Within GW (G0W0 from PBE), monoclinic Sn2CO6 [C2, monoclinic] is found to have a calculated band gap of 3.62 eV.
Within DFT-PBE, monoclinic Sn2Pb3Si3 [Pm, monoclinic] ((001) biaxial strain, ε = -0.8%) is found to have a mean density of states in a window of roughly ±0.2 eV centred on E_F of 0.414 states/eV per atom and a mean in-plane stress (negative in compression) of -0.395 GPa.
trigonal ZrSn3O8 [P3m1, trigonal] was studied in HSE06@PBE, where its calculated E_g^dir equals 3.942 eV.
cubic ordered Al0.75Ga0.25N [Pm-3m, cubic] ((001) biaxial strain, ε = +1.5%) was studied in DFT-PBE, where its strain energy equals 4.814 meV/atom and its mean in-plane stress (negative in compression) equals 5.731 GPa.
monoclinic TaVSe5 [Pm, monoclinic] was studied in PBE+D3(BJ), where its mean atomic volume equals 27.4 Å³/atom.
Within DFT-PBE, KLaSn2O6 [P4/mmm] (-1% biaxial strain in the (110) plane) is found to have a strain energy of 2.670 meV/atom and a mean in-plane stress (negative in compression) of -2.997 GPa.
tetragonal KYNb2O6 [P4/mmm, tetragonal] was studied in DFT (r2SCAN), where its mean atomic volume equals 12.8 Å³/atom.
Within DFT (r2SCAN), rhombohedral Mn2PCl [R3m, rhombohedral] is found to have a calculated band gap of 1.97 eV.
spinel LiTi2O4 [Fd-3m, cubic] ((001) biaxial strain, ε = +1.5%) was studied in DFT-PBEsol, where its calculated band gap equals 0.00 eV.
Within DFT-PBEsol, hexagonal TaNb5C6 [P-6, hexagonal] is found to have a mean density of states in a window of roughly ±0.4 eV centred on E_F of 0.553 states/eV per atom.
Within DFT-PBE, rhombohedral BiFeO3 [R3c] (at 15 GPa) is found to have an electron band mass of 1.89 m_e.
rhombohedral InGaO3 [R3c, rhombohedral] (under uniaxial strain of +0.8% in the [11-20] direction) was studied in SevenNet-l3i5 (machine-learned potential), where its lowest Γ-point phonon frequency excluding acoustic modes (imaginary reported as negative) equals 127.6 cm-1.
Within rSCAN, Ni2CoPd [P-6m2] is found to have a magnetic moment of 0.92 μB/atom.
triclinic H12CuSnN2O6 [P-1, triclinic] ((100) biaxial strain, ε = -3%) was studied in hybrid DFT (HSE06), where its magnetic moment equals 0.05 μB/atom.
tetragonal tungsten silicide ((100) biaxial strain, ε = -0.5%) was studied in MACE-MPA-0 (machine-learned potential), where its mean atomic volume equals 13.4 Å³/atom. Experimentally, unstrained WSi2 (I4/mmm) has a volume of 13.48 Å³/atom (diffraction).
Within DFT-PBE, rhombohedral InGaNAs [R3m, rhombohedral] is found to have a G_H of 34.70 GPa, a VRH-averaged elastic modulus E of 90.35 GPa, an elastic modulus C11 of 130.5 GPa, an elastic modulus C12 of 53.03 GPa, an elastic modulus C13 of 40.33 GPa and an elastic modulus C33 of 156.5 GPa.